{"compound": "Cu3As", "space_group": "Pm-3m", "method": "DFT (r2SCAN)", "bulk elastic modulus [GPa]": 139}
{"compound": "TiSb", "space_group": "P213", "method": "DFT (r2SCAN)", "bulk elastic modulus [GPa]": 111}
{"compound": "Ca2 O4 Si1", "space_group": "R3̄, No. 148", "measured": "Ca2 O4 Si1 (P21/c): bulk modulus = 103 GPa (powder)", "method": "DFT (r2SCAN)", "bulk elastic modulus [GPa]": 65}
{"compound": "N8 Y1 Zr5", "space_group": "I4̄, No. 82", "method": "DFT (r2SCAN)", "bulk elastic modulus [GPa]": 200}
{"compound": "Mo2 Nd1 O8 Rb1", "space_group": "Pbcn, No. 60", "method": "DFT (r2SCAN)", "bulk elastic modulus [GPa]": 32}
{"compound": "As3 Li1 Si3", "space_group": "P6₃/m, No. 176", "method": "r²SCAN+rVV10", "bulk elastic modulus [GPa]": 24}
{"compound": "Al1 As7 In6", "space_group": "R3, No. 146", "method": "r²SCAN+rVV10", "bulk elastic modulus [GPa]": 62}
{"compound": "NiPt2SnSb2", "space_group": "P63/mmc", "method": "DFT (r2SCAN)", "bulk elastic modulus [GPa]": 135}